* C26H16Se2 (P21/c): r²SCAN+D3(BJ) (remark: doubtful) effective mass of electrons 1.14 m₀
* SiGa (I-4m2): LDA atomic volume 16.3 Å³ per atom
* SnCoTl2Te4 (I-42m): PBEsol ΔEf -0.06 eV/atom
* PtIrGeSi (Pm), -0.75% biaxial strain in the (010) plane: r²SCAN largest Pt–ligand distance in the first coordination shell 3.029 Å, εzz (z normal to the (010) plane) 0.722 %
* MnNiP (P4/nmm): r²SCAN+rVV10 average DOS within approximately ±0.2 eV of the Fermi level 0.707 states/eV per atom, spin polarisation in the vicinity of the Fermi level 5.13 %, largest atomic spin magnetic moment 3.421 Bohr magnetons
* AlCuAgMn (F-43m): MACE-MPA-0 (machine-learned potential) bulk elastic modulus 110 GPa
* GaIr2Ti (I4/mmm), ε = -3% along [001], all other strain components zero: HSE06 average DOS within approximately ±0.2 eV of the Fermi level 0.185 states/eV per atom, Fermi-surface average of vF 8.990 10⁵ m/s, strain energy Es 17.27 meV per atom, uniaxial stress (tension positive) -13.37 GPa
* Zr2Hf2C3O (R-3m), pressure: 15 GPa: HSE06 average DOS within approximately ±0.2 eV of the Fermi level 0.221 states/eV per atom, VRH shear modulus G 197.1 GPa, Young's modulus (Voigt–Reuss–Hill average) 482.8 GPa, elastic constant C11 563.2 GPa, elastic constant C12 145.8 GPa, elastic constant C13 179.8 GPa
* Cu7Ni3 (C2/m), +3% isotropic strain within the (010) plane: PBEsol atomic volume 11.2 Å³ per atom
* In2ZnCu2Se5 (Cm): r²SCAN0 calculated energy band gap 1.59 eV
* PtCo (Amm2): EAM (force field) (remark: without LO-TO splitting) highest-frequency Γ mode without LO–TO splitting 263 1/cm
* BeCuGaSe3 (Cc), +1% biaxial strain in the (001) plane: r²SCAN strain energy Es 1.919 meV per atom, mean in-plane stress σ∥ (positive = tensile) 1.543 GPa
* β-SnS (Cmcm), ε = +1.6% along [010], all other strain components zero: TASK onset energy of strong light absorption (abs. coeff. 10/μm) 2.048 eV, R at 589 nm 40.50 %, n(589 nm) 4.424, optical extinction coefficient at a wavelength of 589 nm 0.569, n(193 nm) 1.342, optical extinction coefficient at a wavelength of 193 nm 2.042; vs observed: unstrained SnS (orthorhombic): refractive index = 3.6 (single crystal, infrared, extrapolated to zero wavelength, excluding lattice and free-carrier parts, infrared reflection)
* WMoS2Se2 (P-6m2): GFN1-xTB (tight binding) (remark: doubtful: it relaxed to a cell whose proportions differ from the given one's by over 8%) elastic constant C13 10.38 GPa, elastic constant C33 89.71 GPa, elastic constant C44 12.07 GPa, isotropic Poisson ratio (VRH) 0.250
* 4Hb-TaS2 (P63/mmc), +0.5% isotropic strain within the (0001) plane: rev-vdW-DF2 atomic volume 19.1 Å³ per atom; vs observed: unstrained TaS2 (Fmm2): volume = 35.06 Å³/atom (diffraction)
* MgCdSTe (I-4m2): PBEsol atomic volume 22.6 Å³ per atom